Calculated properties

| formula | symmetry | case | functional | remark | result | observed |
|---|---|---|---|---|---|---|
| melilite-type Ba₂ZnGe₂O₇ | - | neutral vacancy on the O sublattice (VO) (next to 1 Ge), 24-atom supercell, referenced to the pure elements | r2SCAN | - | E_form 3.62 eV | - |
| β-gallium(II) sulfide | - | two-dimensional (2D) nanosheet, 1-layer | HSE06@PBE | - | calculated energy band gap 3.34 eV | GaS (2H hexagonal, P63/mmc): band gap 2.7 eV (few layers, 5 layers, spectroscopic imaging ellipsometry) |
| ordered Cd₀.₅Zn₀.₅O | - | thin film exposing the (112̄0) face, ca. 8 Å thick, in the ordered crystal's own setting, outermost Cd sites occupied by Mg | LDA | - | electron affinity χ 4.71 eV | - |
| Al5As3Sb2 | C2 | - | PBE | - | ΔE_f -0.34 eV atom⁻¹ | - |
| WFe₂Al | Fm3̄m, No. 225 | (1 1 0) facet, 8.3 Å thick film | vdW-DF | not the ground state; doubtful: it includes the strain energy of another functional's geometry | surface energy γ 2.31 J m⁻² | - |
| ordered CdS₀.₅Se₀.₅ | R3̄m, No. 166 | (112̄0) facet, 6.0 Å thick film | PBE | doubtful | density of states N(E) averaged over approximately E_F ± 0.2 eV 0.368 states/eV per atom | - |
| GaBN₂ | P3m1, No. 156 | (112̄0) facet, 7.2 Å thick film | r2SCAN+rVV10 | doubtful: it includes the strain energy of another functional's geometry | surface energy γ 0.96 J m⁻² | - |
| MgCu₄Sn | F4̄3m, No. 216 | neutral vacancy on the Sn sublattice (VSn), simulation box of 24 atoms | WC | - | density of states N(E) averaged over approximately E_F ± 0.4 eV 0.316 states/eV per atom | - |
| anti-rutile dititanium nitride | - | neutral vacancy on the Ti sublattice (VTi), 24-atom supercell, Ti-rich conditions | r2SCAN | - | E_form 3.84 eV | - |
| PbSnI₄ | P2/m, No. 10 | - | PET-OMat-S+D3(BJ) (machine-learned potential) | - | lowest zone-center optical phonon frequency (negative if imaginary) 28.53 cm^-1 | - |
| Mg₃Zn₂CdO₆ | P31m, No. 157 | (101̄0) facet, 10.0 Å thick film | PBE+D3 | - | E_vac − E_VBM 5.91 eV | - |
| Ni4GeSi | Pmn21 | (010) surface, 5.0 Å film | PBEsol | - | surface energy γ 2.09 J m⁻² | - |
| P4SeS5 | Cm | - | PBE+D3(BJ) | - | Hill-averaged shear modulus G_H 22.66 GPa; Hill-averaged Young's modulus 53.82 GPa; highest Gamma-point phonon wavenumber of the calculated cell 441.6 cm^-1 | - |
| indium phosphide | - | thin film exposing the (110) face, ≈8-Å-thick layer | PW91 | - | electron affinity χ 3.97 eV | - |
| ReSSe | R3m, No. 160 | two-dimensional (2D) nanosheet, 5-layer stack | LDA | - | calculated energy band gap 0.00 eV | bulk ReSSe (alloy, P-1): optical gap 1.39 eV (exciton peak in optical absorption) |
| wurtzite MgTe | P63mc | - | HSE06+D3(BJ) | - | calculated energy band gap 3.28 eV | band gap 3.49 eV (β, wurtzite, direct) |
| zinc-blende ZnSe | F-43m | (110) surface, 6.1 Å film | PBEsol+D3(BJ) | - | calculated direct band gap 1.934 eV | bulk ZnSe (F-43m): band gap 2.7 eV (bulk) |
| CsCl-type LiAg | - | - | r2SCAN+D3(BJ) | - | volume per atom 14.9 Å3/atom | volume 15.90 Å³/atom (diffraction) |
| AgAlSb4O12 | P2/m | - | PBEsol | - | cell parameter a 4.494 Å; b-axis length 9.121 Å; lattice constant c 5.219 Å; β (conventional cell) 91.04 degrees | - |
| AuCuO₄F₂ | C2, No. 5 | - | PBE+D3(BJ) | - | orientationally averaged effective hole mass (harmonic average) 2.236 mₑ; Hill-averaged shear modulus G_H 13.67 GPa; Hill-averaged Young's modulus 35.93 GPa; ν_VRH 0.314 | - |
| SnSiC2 | P3m1 | Sb substituting for Sn (site 1 of 2), 1 in 8 | PBEsol+D3(BJ) | - | calculated widest DOS gap near the Fermi level E_F 1.299 eV; calculated HOMO-LUMO gap 0.000 eV | - |
| B₃Al₂As₅ | C2, No. 5 | (1 0 0) facet, 4.1 Å thick film | HSE06@PBE | - | electron affinity χ 4.03 eV | - |
| In2Al3P5 | Imm2 | (100) surface, 8.0 Å film | HSE06 | - | calculated direct band gap 2.199 eV | - |
| MoGeSi | I4mm, No. 107 | W incorporated on the Mo sublattice (WMo), 1/9 substitution | TPSS | doubtful: it includes the strain energy of another functional's geometry | ΔE_sub 0.55 eV | - |